* CdBi2 intermetallic (P6/mmm): DFT (PBE) volume 30.6 Å³ per atom
* Ru2Al9 intermetallic (P21/c): AM05 (remark: doubtful: it includes the strain energy of another functional's geometry) energy of formation -0.33 eV per atom
* potassium lanthanum tin oxide KLaSn2O6 (Pmm2): MACE-MPA-0 (machine-learned potential) volume 13.8 Å³ per atom
* InScO3 (P63/mmc): MACE-MPA-0 (machine-learned potential) volume 13.2 Å³ per atom
* tin silicide SnSi5 (I-4m2): DFT (LDA) (remark: without LO-TO splitting) top optical phonon 487 cm⁻¹
* vanadium tin selenide VSnSe4 (P-3m1), shear strain of +2.4% between the [1-100] and [0001] directions: PBE+D3(BJ) mean distance to the nearest neighbour 2.611 Å, shortest distance from Se to its first shell of neighbours 2.543 Å, longest distance from Se to its first shell of neighbours 2.691 Å
* barium aluminum zirconium oxide BaAl2ZrO6 (R32): DFT (PBEsol) (remark: doubtful) hole mass (harmonic mean over directions) 1.022 m_e
* SrBaZr2O6 (I-42m): DFT (PBE) (remark: doubtful) hole mass (harmonic mean over directions) 2.323 m_e
* gallium aluminum nitride Ga2AlN3 (I-4m2): DFT (PBE) volume 11.4 Å³ per atom
* barium lead zirconium oxide BaPbZr2O6 (Amm2), biaxially strained by +2.4% in the (001) plane: DFT (PBE) energy relative to the unstrained cell 13.52 meV/atom, mean in-plane stress, positive in tension 6.061 GPa
* vacancy-ordered double perovskite dipotassium hexabromoplatinate: hybrid DFT (HSE06) theoretical smallest direct gap 2.192 eV
* tantalum niobium phosphide TaNb2P3 (P-3m1): AM05 (remark: doubtful: it includes the strain energy of another functional's geometry) energy of formation -0.61 eV per atom
* lanthanum scandium aluminum sulfide La2ScAl3S9 (Cmmm), P = 6 GPa: DFT (PBE) lattice constant a 6.441 Å, lattice constant b 19.55 Å, lattice constant c 4.519 Å, density 4.039 g/cm³, mean distance to the nearest neighbour 2.399 Å, mean distance from the Sc site to its 12 nearest neighbours 3.124 Å
* CsCl-type rubidium iodide (Pm-3m): PBEsol+SOC theoretical smallest direct gap 3.191 eV [measured: RbI (Fm-3m): band gap 5.8 eV]
* ScInAl2As4 (P3m1): DFT (LDA) hole mass (harmonic mean over directions) 0.294 m_e
* rutile SnO2 (P42/mnm), -3% uniaxial strain along [001], other dimensions held: DFT (PBEsol) theoretical smallest direct gap 1.284 eV [measured: unstrained SnO2 (rutile, P42/mnm): band gap 3.5 eV]